DFT results

According to r2SCAN, Al₇CuTh₄ (space group P6̄m2) has an energy of formation of -0.46 eV per atom.
According to HSE06, Y2PoO2 (space group I4/mmm) has an energy of formation of -3.05 eV per atom.
At the PBE level, Mo₂Ti (space group I4/mmm) shows an energy of formation of -0.15 eV per atom.
At the r2SCAN level, AlRu₂La₂ (space group Cmce) shows an energy of formation of -0.45 eV per atom.
According to r2SCAN, TlHCO2 (space group Pnna) has an energy of formation of -0.94 eV per atom.
According to PBE, PtBaLi (space group P6₃/mmc) has an energy of formation of -0.57 eV per atom.
According to r2SCAN, ZnPtCa (space group Pnma) has an energy of formation of -0.86 eV per atom.
At the r2SCAN level, LaZrTa5W3 (space group P4/nmm) shows an energy of formation of -0.01 eV per atom.
At the r2SCAN+U level, FeAsO₄ (space group C222₁) shows an energy of formation of -1.50 eV per atom. Experimentally, FeAsO4 (P21/c) has a formation enthalpy of -899 kJ/mol (298.15 K, calorimetry).
At the r2SCAN level, PtBa (space group P6₃/mmc) shows an energy of formation of -0.90 eV per atom.
At the PBE level, AuLaGe (space group P6₃mc) shows an energy of formation of -0.89 eV per atom.
According to r2SCAN, AgNaH₂ (space group I4̄2d) has an energy of formation of -0.08 eV per atom.
According to r2SCAN+rVV10, GaTeI (space group Pnnm) has an energy of formation of -0.48 eV per atom.
According to r2SCAN, La₆Ba₂Sb₇ (space group Fm3̄m) has an energy of formation of -1.24 eV per atom.
At the r2SCAN level, BiMoTi₂ (space group I4/mmm) shows an energy of formation of -0.06 eV per atom.
According to r2SCAN+rVV10, YRh3B2 (space group P6/mmm) has an energy of formation of -0.77 eV per atom.
According to r2SCAN+D4, Cd₂HgCl₆ (space group C2/m) has an energy of formation of -1.21 eV per atom.
At the r2SCAN+rVV10 level, RbPtGe2Sb (space group I4mm) shows an energy of formation of -0.33 eV per atom.
According to r2SCAN, NaBH₃ (space group P6₃mc) has an energy of formation of -0.35 eV per atom.
According to r2SCAN+rVV10, InOF (space group R-3m) has an energy of formation of -2.22 eV per atom.
At the PBE level, YAuSi (space group P63mc) shows an energy of formation of -0.85 eV per atom.
At the r2SCAN level, LaN (space group Cmcm) shows an energy of formation of -1.38 eV per atom. In the lab, LaN (Fm-3m) shows a formation enthalpy of -301.7 kJ/mol (298 K).
According to r2SCAN+rVV10, LaPt3 (space group Pm-3m) has an energy of formation of -0.87 eV per atom.
At the r2SCAN+rVV10 level, MgGaCl3 (space group R-3) shows an energy of formation of -1.61 eV per atom.
According to PBE, ZrScTe₆ (space group Pm) has an energy of formation of -0.70 eV per atom.
According to r2SCAN+rVV10, CuFe2S6 (space group P21/c) has an energy of formation of -0.40 eV per atom.
According to PBE, TlRh₃B (space group Pm3̄m) has an energy of formation of -0.17 eV per atom.
At the PBE level, TiFeSb (space group F-43m) shows an energy of formation of -0.36 eV per atom.
At the r2SCAN level, RuCaSi (space group P4/nmm) shows an energy of formation of -0.72 eV per atom.
According to r2SCAN, NaLiMoO4 (space group Pnma) has an energy of formation of -2.22 eV per atom.
According to r2SCAN+rVV10, AlSrSi (space group P6̄m2) has an energy of formation of -0.48 eV per atom.
At the r2SCAN+rVV10 level, K2AgP (space group Cmcm) shows an energy of formation of -0.44 eV per atom.